crystal & symmetry & case & experiment & method & remark & top zone-centre optical mode [cm⁻¹] \\
\hline
MgOSe & R3, no. 146 & - & - & MACE-MPA-0 (machine-learned potential) & without LO-TO splitting & 486 \\
Ti3Nb2C2N3 & R3m & - & - & MACE-MPA-0 (machine-learned potential) & without LO-TO splitting & 646 \\
alpha-cristobalite germanium dioxide & - & +2.4% biaxial strain in the (001) plane & unstrained GeO2 (rutile, P42/mnm): highest zone-centre phonon 870 cm⁻¹ (B2g Raman) & DFT-LDA & without LO-TO splitting & 923 \\
cubic perovskite barium stannate & - & +0.5% uniaxial strain along [111] & BaSnO3 (cubic perovskite, Pm-3m): highest zone-centre phonon 723 cm⁻¹ (single crystal, LO3 mode, flux-grown, far-IR spectroscopy) & CHGNet 0.3.0 (machine-learned potential) & without LO-TO splitting & 515 \\
CoNi$_{3}$Pt$_{4}$Si$_{8}$ & Pm, no. 6 & - & - & PET-OMat-S (machine-learned potential) & without LO-TO splitting & 433 \\
WZ aluminum arsenide & - & - & AlAs (zinc blende, F-43m): highest zone-centre phonon 363 cm⁻¹ (Raman) & GFN1-xTB (tight binding) & without LO-TO splitting & 343 \\
MnPPt & F-43m, no. 216 & - & - & DFT (r2SCAN) & without LO-TO splitting & 223 \\
B$_{4}$C$_{4}$CaTa & P4/m, no. 83 & - & - & MACE-MPA-0 (machine-learned potential) & without LO-TO splitting & 1325 \\
AlBiMg$_{10}$ & C2, no. 5 & - & - & SevenNet-0 (machine-learned potential) & without LO-TO splitting & 214 \\
wurtzite indium nitride & - & +2.25% shear strain between [11-20] and [0001] & InN (F-43m): highest zone-centre phonon 457 cm⁻¹ (film, Raman scattering) & r2SCAN+D3(BJ) & without LO-TO splitting & 581 \\
Ge2SSe & Pmn21 & at 1.5 GPa & - & rVV10 & without LO-TO splitting & 284 \\
SrTiO$_{3}$ (strontium titanate) & P4mm, no. 99 & +1.6% biaxial strain in the (001) plane, other dimensions held & unstrained SrTiO3 (cubic perovskite, Pm-3m): highest zone-centre phonon 544 cm⁻¹ (single crystal, 300 K, infrared ellipsometry) & rigid-ion Morse (force field) & doubtful; without LO-TO splitting & 667 \\